ordered PbS0.5Se0.5 (space group R-3m) / r²SCAN / V/N 28.0 Å³/atom
Sn3STe2 (space group P-3m1), (10-10) surface, 15.0 Å film / r²SCAN / IP 4.26 eV
α-stannous oxide (space group P4/nmm), Bi(Sn) defect, 1/16 substitution / LDA (remark: doubtful: it includes the strain energy of another functional's geometry) / substitutional energy 1.40 eV
Ni2AsBi (space group P-6m2) / PBEsol / V/N 16.4 Å³/atom
tungsten (W), (110) surface plane, 6.7-Å-thick slab / rev-vdW-DF2 / WF 5.08 eV [experimental value: work function 5 eV (single crystal, (110) face, thermionic emission)]
cubic cesium lead trichloride / r2SCAN+D3(BJ) / V/N 36.0 Å³/atom [experimental value: volume 35.22 Å³/atom (diffraction)]
intermetallic BaSn (space group Cmcm), (001) surface plane, 9.5-Å-thick slab / PBE / mean density of states in a window of roughly ±0.2 eV centred on EF 0.936 states/eV per atom
In3Al3P2Sb4 (space group P3m1), Se(P) defect (next to 4 In), 1/6 substitution / PBE / substitutional energy -0.11 eV
ordered Hf0.5Zr0.5GeO4 (space group I-4) / PBEsol / lattice parameter a 4.860 Å / unit-cell parameter c 10.51 Å
intermetallic VMn (space group Pm-3m), Va(V)[0] defect, cell size N_atoms = 32 / PBEsol (remark: doubtful: the average over energy may be far from the value at the Fermi level itself, and can even change the other way) / mean density of states in a window of roughly ±0.4 eV centred on EF 0.656 states/eV per atom
cubic SrTiO3 (space group Pm-3m) / HSE06 / computed energy band gap 3.19 eV [experimental value: band gap 3.3 eV (perovskite)]
ZnAs (space group Pbca), (001) surface, 7.6 Å film / PBE+D3 / electron affinity 3.90 eV
InGaAlSb3 (space group P3m1), (11-20) surface, 4.4 Å film / PBEsol / IP 4.95 eV
lutetium vanadium sulfide (LuVS6) (space group Pm), 2D sheet, 2 monolayers / vdW-DF-cx (remark: doubtful) / WF 4.78 eV
intermetallic PdIn, film, in (110) orientation,, ~14 Å thick, outermost In replaced by Al / PBEsol / WF 4.84 eV
magnesium cadmium mercury sulfide (MgCd4HgS6) (space group Cm) / r²SCAN / ΔEf -0.84 eV per atom
1T-HfS2 (space group P-3m1), N substituting for S, under +3% of biaxial strain in the (0001) plane, 5.56% N / PBE+D3(BJ) / lattice parameter a 3.706 Å / unit-cell parameter c 5.578 Å / mean dopant–neighbour distance over the 3 closest atoms 2.055 Å / lattice volume change on a per-atom basis -1.902 %
ordered HfGe0.5Si0.5O4 (space group C2/m) / r²SCAN (remark: doubtful: it includes the strain energy of another functional's geometry) / ΔEf -3.01 eV per atom
ordered Mg0.5Zn0.5O (space group P4/mmm) / MACE-MPA-0 (machine-learned potential) / arithmetic mean of the Voigt and Reuss shear moduli 87.17 GPa / Young's modulus (Voigt–Reuss–Hill average) 222.4 GPa / mixing energy relative to ZnO and MgO in the Fm-3m structure -9.109 meV atom⁻¹ / ν (Hill average) 0.276 / longitudinal sound speed in the polycrystalline material 7.444 km/s / shear sound speed (polycrystalline) 4.142 km/s
rhenium ruthenium platinum silicide (Re2RuPtSi2) (space group Pmn2_1) / PBEsol / mean density of states in a window of roughly ±0.4 eV centred on EF 0.552 states/eV per atom
In3P2As (space group P3m1), (11-20) surface plane, 6.3-Å-thick slab / PBE / IP 5.13 eV
Ga2Al4PAs5 (space group P3m1), Va(Al)[0] defect (site 4 of 4), cell size N_atoms = 36 / PBEsol / computed widest band gap in the vicinity of the Fermi level 0.590 eV / computed electronic gap between occupied and empty levels 0.000 eV
Ta2BP, film, in (11-20) orientation,, around 8 Å in thickness, indices relative to the ordered structure's axes, outermost B exchanged for Ga / PBEsol / mean nearest-neighbor separation 2.313 Å / geometric thickness (center to center of the outermost atoms) 8.024 Å / distance from a substituted site to the nearest host atom in the film 2.673 Å
titanium monosilicide (TiSi), film, in (001) orientation,, ~10 Å thick / LDA / mean density of states in a window of roughly ±0.2 eV centred on EF 0.853 states/eV per atom
CuZn2ScS4 (space group I-42m) / PBE / ΔEf -0.98 eV per atom
In2PN (space group P-4m2) / AM05 / mixing energy relative to InP and InN in the F-43m structure 142.6 meV atom⁻¹
Ni2GeSi (space group P21/m) / PBEsol / bulk modulus K 168 GPa
intermetallic Ag2Cu, film, in (0001) orientation,, ≈13-Å-thick layer, film plane {111} in the underlying cubic frame / PBEsol (remark: doubtful: the k-mesh, or the interpolation on it, may be too coarse) / WF 4.46 eV
Na4HF3 (space group Pm-3m) / PW91 / ΔEf -2.11 eV per atom
Ga4Te2SeS, Ge substituting for Ga (next to 1 Ga, 1 S and 2 Te) in a sheet, 6.25% Ge / PBEsol / geometric thickness (center to center of the outermost atoms) 5.204 Å / mean dopant–neighbour distance over the 4 closest atoms 2.542 Å / relative change in area per atom 0.918 %
RhIrO4 (space group Cmmm), neutral O vacancy (next to 2 Ir and 1 Rh), 24-atom cell, from the pure elements / LDA / defect formation energy 3.99 eV
tantalum tungsten nitride (TaW2N3) (space group R32), Bi(Ta) defect, (0001)-oriented, in-plane biaxial strain of +2%, 1 of 4 sites doped / revPBE (remark: doubtful: it includes the strain energy of another functional's geometry) / substitutional energy 6.45 eV